compound, symmetry, case, theory, remark, result, measured
ordered Ge0.5Si0.5O2, "I4_1md, no. 109", -1.5% biaxial strain in the (001) plane, BEEF-vdW, -, strain energy 5.335 meV/atom; mean biaxial stress (tension positive) -6.147 GPa, -
wolframite-type InVO4, P2/c, +1.6% biaxial strain in the (001) plane, GGA-PBEsol, -, volume 11.2 Å^3/atom, unstrained InVO4 (Cmcm): volume = 13.53 Å³/atom (diffraction)
MoCoPt2, "P4/mmm, no. 123", -, DFT-LDA, -, net magnetic moment μ 0.16 Bohr magnetons per atom, -
LiAlSe2, Fdd2, -, PET-MAD-S 1.6 (machine-learned potential), -, volume 23.2 Å^3/atom, -
CoAu2CuIn2, P3m1, -, OFR2, doubtful: it includes the strain energy of another functional's geometry, ΔE_f 0.08 eV/atom, -
Pd5ZnBi, "P4/mmm, no. 123", +3% biaxial strain in the (001) plane, r²SCAN+rVV10, -, theoretical E_g 0.00 eV, -
CoNi, "Pmma, no. 51", at 5 GPa, GGA-PBEsol, -, net magnetic moment μ 1.17 Bohr magnetons per atom, "Co0.5Ni0.5 (alloy, Fm-3m) at ambient pressure: saturation moment per atom = 1.14 μB"
Ga4AlAs3Sb2, "Imm2, no. 44", at 0.5 GPa, r²SCAN, -, m_e* 0.05 m0, -